DFT results

## K3TeH (space group Pm-3m)
LDA results
computed band gap: 2.78 eV

## CuTi2SbP2 (space group Pmm2)
HSE06 results
computed band gap: 0.00 eV

## ZnMoO4 (space group I41/a)
LDA results
computed band gap: 1.59 eV
experiment: ZnMoO4 (P2/c): band gap = 3.17 eV (powder, diffuse reflectance)

## MgTiIrGa (space group F-43m)
M05 results
computed band gap: 2.45 eV

## AgCuCdSnSe2S2 (space group P1)
sX-LDA results
computed band gap: 0.84 eV

## In5Al2GaN8 (space group Cm)
HISS results
computed band gap: 2.23 eV

## Pb4CdSnSe6 (space group P-3m1)
r2SCAN results
computed band gap: 0.52 eV

## Ta2MoN3 (space group R32), under uniaxial strain of +2% in the [0001] direction, other dimensions fixed
WC results
computed band gap: 0.00 eV